r2SCAN+U gives LiFeSb2O7 (C2221) a density ρ of 6.08 g cm⁻³ and an energy relative to the most stable decomposition products of 42 meV/atom.
DFT-r2SCAN predicts that a neutral Sr vacancy in Sr3Ge2As4 (C2/c) has a vacancy-induced change in total magnetic moment of 0.00 Bohr magnetons.
r2SCAN+rVV10 predicts that the (0001) surface of Sb2(PO4)2(P2O7) (P-3) has a depth of the valence band maximum below the vacuum level in semilocal DFT of 10.31 eV and an electron affinity χ from a semilocal functional of 7.86 eV.
DFT-HSE06 gives Li6TeS2 (No. 71) a mean atomic volume of 17.6 Å³/atom.
r2SCAN+rVV10 gives the (10-11) BaSn2Bi surface (No. 166) a surface energy γ of 0.52 J m⁻².
DFT-HSE06 predicts that Li2MgGeS4 (No. 82) has a calculated Eg of 4.08 eV.
DFT-r2SCAN predicts that TaGa3 (No. 191) has a mean atomic volume of 15.9 Å³/atom. In the lab, TaGa3 (I4/mmm) shows a volume of 16.05 Å³/atom (diffraction).
DFT-HSE06 predicts that SrB7C2N4H3 (No. 1) has a calculated smallest valence-to-conduction band separation at the same k-point of 3.49 eV, a calculated band gap with SOC of 3.42 eV, a density ρ of 2.22 g cm⁻³ and an energy relative to the most stable decomposition products of 64 meV/atom.
PBEsol ΔSCF, scaled to measurement predicts that Ba8Sr8Y8Al5Si3O37N3 (P1) (site: Y1) has an estimated lowest 4f→5d absorption energy of Ce³⁺ of 2.38 eV.
DFT-r2SCAN predicts that MgSnS2 (No. 62) has a mean atomic volume of 24.4 Å³/atom.
DFT-r2SCAN gives AgMgZnAlO4 (No. 7) a calculated Eg of 1.47 eV.
DFT-r2SCAN gives V12O13 (No. 148) a mean atomic volume of 10.2 Å³/atom.
r2SCAN+rVV10 gives Nb3Sb2Te5 (No. 224) a shear elastic modulus of 71 GPa and a Young's modulus of elasticity of 173 GPa.
r2SCAN+rVV10 gives MoSeI (No. 216) a bulk modulus B0 of 56 GPa.
DFT-PBEsol gives the (211) ThTaN3 surface (No. 31) a surface energy γ of 1.63 J m⁻².
r2SCAN+rVV10 predicts that the (010) ScAl3N4 surface (No. 8) has an IP of 5.04 eV.
DFT-PBEsol gives Hf2Ni2Sn (No. 136) a shear elastic modulus of 75 GPa and a Young's modulus of elasticity of 195 GPa.
DFT-HSE06 gives MgAs2O6 (No. 136) an E_form of -1.53 eV per atom.
HSE06+D3 predicts that AgCuCdGeS4 (No. 82) has an E_form of -0.47 eV per atom.
DFT-PBEsol gives Mg13Cd4Al12 (No. 217) a mean atomic volume of 19.8 Å³/atom.
r2SCANh gives La8Ti7IrNb7WO48 (P1) a mean atomic volume of 12.6 Å³/atom.
DFT-r2SCAN gives Li5Y5Al4Si2P4N20 (No. 82) a mean atomic volume of 10.8 Å³/atom.
DFT-r2SCAN predicts that CaMgMo6Se8 (No. 2) has a density ρ of 6.05 g cm⁻³, an energy relative to the most stable decomposition products of 16 meV/atom and a crystal binding energy relative to isolated atoms of 4.49 eV per atom.
r2SCAN+rVV10 gives Si16S31 (No. 1) an E_form of -0.70 eV per atom.